Q: What does r²SCAN+SOC give for MoNbTi2C4 (R-3m) (remark: doubtful: it includes the strain energy of another functional's geometry)?
A: The enthalpy of formation is -0.7 eV atom⁻¹.

Q: What does WC give for Sn2LaBi3Pb2O12 (R3) (remark: doubtful: it includes the strain energy of another functional's geometry)?
A: The enthalpy of formation is -1.6 eV atom⁻¹.

Q: What does r2SCAN meta-GGA give for CoLaSi3 (I4mm)?
A: The enthalpy of formation is -0.6 eV atom⁻¹.

Task: estimate the TM result for Mo4ZrHfO16 (Pm) (remark: doubtful: it includes the strain energy of another functional's geometry).
Answer: enthalpy of formation -2.3 eV atom⁻¹

Task: estimate the BEEF-vdW result for NiCoZr2Sb2 (I-42d) (remark: doubtful: it includes the strain energy of another functional's geometry).
Answer: enthalpy of formation -0.6 eV atom⁻¹

Q: What does r2SCAN meta-GGA give for In7AlIr2Ba2 (P2/m)?
A: The enthalpy of formation is -0.5 eV atom⁻¹.

Task: estimate the N12 result for Ti5Si4 (P4_12_12) (remark: doubtful: it includes the strain energy of another functional's geometry).
Answer: enthalpy of formation -1.0 eV atom⁻¹
When Ti5Si4 (P41212) is measured, the formation enthalpy is -707 kJ/mol (direct reaction calorimetry).

Task: estimate the r2SCAN meta-GGA result for InRh3 (P6_3/mmc).
Answer: enthalpy of formation -0.2 eV atom⁻¹

Task: estimate the DFT (PBEsol) result for MnHf3Sc3Se2 (P-62m).
Answer: enthalpy of formation -0.7 eV atom⁻¹

Q: What does MACE-MPA-0 (machine-learned potential) give for TaZrHf2Si2 (Fmm2)?
A: The enthalpy of formation is -0.7 eV atom⁻¹.

Task: estimate the HSE06 hybrid DFT result for CuTi6TeSe (P-6).
Answer: enthalpy of formation -0.5 eV atom⁻¹

Q: What does HSE06 hybrid DFT give for ZnAgPt2Sc4 (R-3m) (remark: doubtful: it includes the strain energy of another functional's geometry)?
A: The enthalpy of formation is -0.9 eV atom⁻¹.